Crystal, Space group, Case, measured, Theory, Remark, Result
KGaC2O6, R-3, -, -, MACE-MPA-0+D3(BJ) (machine-learned potential), -, volume 12.1 Å³/atom
Ta2Ru4CoNi, P4/mmm, -1% uniaxial strain along [001], -, CHGNet 0.3.0 (machine-learned potential), doubtful: it relaxed to a cell whose proportions differ from the given one's by over 8%, "energy relative to the unstrained cell 0.156 meV/atom; uniaxial stress, positive in tension -0.365 GPa"
tetragonal AuCs2H5, #107, under biaxial strain of -2% in the (001) plane, -, HSE, -, "calculated smallest direct gap 2.275 eV; hole mass (harmonic mean over directions) 1.365 m_e; energy relative to the unstrained cell 1.057 meV/atom; mean in-plane stress, positive in tension -0.363 GPa"
triclinic C12H10Cl2ZnN2O4, #2, "uniaxial ε_[100] = +3%, ε⊥ = 0", -, r2SCAN+D3(BJ), doubtful: the cell isn't fully relaxed, "hole mass (harmonic mean over directions) 1.823 m_e; energy relative to the unstrained cell 0.966 meV/atom; uniaxial stress, positive in tension 0.902 GPa"
monoclinic ordered YTa0.5Nb0.5N2O, #6, -, -, HSE, -, volume 12.9 Å³/atom
MgInAlTe4, I-4, -, -, r²SCAN, -, energy of formation -0.68 eV/atom
monoclinic C22H18N2O2S4, #14, -, "volume = 11.51 Å³/atom (298 K, diffraction)", DFT-LDA, -, volume 10.1 Å³/atom
trigonal V4Ti3Nb2, #164, "+2% biaxial strain in (0001), no Poisson relaxation", -, HSE, -, calculated band gap 0.00 eV
monoclinic NiCoIr2Cr2, #6, -, -, MS2, -, density of states within about 0.2 eV of the Fermi level 0.914 states/eV per atom
monoclinic BiCa5PO2, #8, -, -, MACE-MPA-0 (machine-learned potential), -, energy of formation -1.84 eV/atom
RhMn, Pm-3m, -, -, GGA-PBEsol, -, bulk modulus 206 GPa
tetragonal Zn4PbS5, #139, -, -, GGA-PBEsol, -, energy of formation -0.43 eV/atom
Y2Pt6Al, C2/m, +0.75% biaxial strain in the (001) plane, -, GGA-PBEsol, -, "density of states within about 0.2 eV of the Fermi level 0.436 states/eV per atom; energy relative to the unstrained cell 1.765 meV/atom; mean in-plane stress, positive in tension 2.142 GPa"
WMoNi2, P4/mmm, -, -, HSE, -, calculated band gap 0.00 eV
monoclinic Sn2PtLa, #11, -, -, r²SCAN, -, calculated band gap 0.00 eV
monoclinic C6H18Cl4P2Si, #14, at a pressure of 0.5 GPa, "C6H18Cl4P2Si (P21/c) at ambient pressure: volume = 11.17 Å³/atom (120 K, diffraction)", rVV10, -, volume 10.5 Å³/atom